Simulation summary

GGA-PBEsol gives ordered Ag₂GeS₂Te₀.₅Se₀.₅ (Cm, No. 8) a formation enthalpy of -0.18 eV atom⁻¹.

rVV10 gives V2Sn3Se10 (C2/m) a total magnetic moment per atom of 0.11 Bohr magnetons per atom.

GGA-PBEsol predicts that the (101) surface of Ta4FeRh (P4/mcc) (3.9 Å film) has a vacuum work function of 4.36 eV.

GGA-PBEsol predicts that ZrIn₇S₈ (Cm, No. 8) (near configuration) (remark: doubtful: the reference from which the result counts may be unsound) has a pair interaction energy (negative = attractive) of 0.407 eV.

r²SCAN gives a Cd_Cu center (site 1 of 2) in NiCu₃O₆ (Cmmm, No. 65) (on 1 of 9 sublattice sites) a cell parameter a of 7.421 angstrom, a lattice constant b of 9.653 angstrom, a cell length c of 2.848 angstrom, an avg. dopant–NN distance (4 neighbors) of 2.048 angstrom and a per-atom volume change ΔV/V_0 of 4.668 %.

TM gives Y₃RuAu₂ (P4/mmm, No. 123) a N(E) within ~0.4 eV of E_F of 0.632 states/eV per atom.

HISS predicts that the (110) surface of Al2SiTe (I-42d) (14.7 Å film) has a calculated direct gap E_g,dir of 1.500 eV.

GGA-PBEsol predicts that Mn₃Ge (Pm3̄m, No. 221) has a N(E) within ~0.4 eV of E_F of 1.196 states/eV per atom, an electron spin polarization in an energy window around E_F of 47.06 % and a largest atomic spin magnetic moment of 1.680 μB. In the lab, Mn3Ge (P63/mmc) shows an ordered moment of 2.5 μB (for Mn, roughly, at 100 K, by neutron diffraction, on a powder).